Calculations on the (010) surface of Ge2BiSbTe5 in Cm (6.1 Å film) with GGA-PBEsol yield an ionization potential of 4.47 eV.
Calculations on the (0 0 1) surface plane of scheelite HfGeO4 (7.9 Å thin film) with HSE06@PBE yield an ionization potential of 8.85 eV.
With r²SCAN, we obtain for a two-dimensional structure of orthorhombic GeSe (thickness of 4 layers) an ionization potential of 4.73 eV. In experiments on GeSe (orthorhombic layered, Pnma), the ionisation energy is 5.48 eV (XPS).
With GGA-PBEsol, we obtain for the (11-20) surface plane of Ge3SSeTe in P3m1 (6.0 Å thin film) an ionization potential of 4.66 eV.
With rVV10, we obtain for a two-dimensional structure of Bi2Te3 in R-3m (thickness of 3 layers) an ionization potential of 5.01 eV. When Bi2Te3 (R-3m) is measured, the ionisation energy is 5.3 eV (photoemission threshold).
With GGA-PBE, we obtain for the (11-20) surface plane of InGaPSb in P3m1 (8.4 Å thin film) an ionization potential of 4.81 eV.
With LDA, we obtain for the (11-20) surface of Pb2SeTe in R-3m (9.0 Å film) an ionization potential of 5.07 eV.
Calculations on a two-dimensional structure of WSeS in C2/m (1 ML) with r²SCAN+D3(BJ) yield an ionization potential of 5.57 eV.